Computed values

GFN1-xTB (tight binding) run on 2H-tungsten(IV) selenide (#194), under an applied pressure of 1 GPa finished: volume per atom = 18.5 Å3/atom; vs experiment: WSe2 (P63/mmc) at ambient pressure: volume = 20.26 Å³/atom (diffraction)
DFT-PBEsol run on BaCaIn2N2 (Imma), on the lattice of BaSrIn2N2 finished: lowest optical-branch frequency at the BZ center (negative for an imaginary mode) = -103.4 cm⁻¹
DFT-r2SCAN run on Au6As3Te2Se (#8) finished: volume per atom = 22.9 Å3/atom
DFT-PBEsol run on D019 Fe3Ga (#194), +1.6% (10-10) biaxial strain, out-of-plane dimension fixed finished: lowest optical-branch frequency at the BZ center (negative for an imaginary mode) = 133.6 cm⁻¹
DFT-PBEsol run on tantalum titanium nitride (TaTiN2) (#51) finished: Θ_D (elastic) = 691.1 K
r2SCAN+D3(BJ) run on magnesium lead iodide (MgPb2I6) (#12), uniaxially strained by +3% along [010], zero transverse strain finished: nearest-neighbor distance averaged over all atoms = 3.071 Å, shortest Mg nearest-neighbour distance = 2.913 Å, longest center-to-vertex distance in the Mg coordination polyhedron = 3.034 Å
rev-vdW-DF2+SOC run on CuSnCl6 (R-3) finished: magnetization M = 0.12 μB/atom
DFT-HSE06 run on ordered Sn0.5Si0.5O2 (#31), keeping the SnGeO4 lattice finished: calculated minimum direct band gap = 3.027 eV
DFT-r2SCAN run on Ba2MgS2Br2 (I4/mmm) finished: ΔE_f = -2.31 eV atom⁻¹
vdW-DF3-opt2 run on ZnMoO4 (I41/a) finished: direction-averaged hole mass m_h (harmonic mean) = 3.393 m_0
PET-MAD-S 1.6 (machine-learned potential) run on LaTeF (#129) finished: Θ_D (elastic) = 244.7 K
MVS run on IBr3Cl4 (#6) finished: calculated band gap E_g = 1.80 eV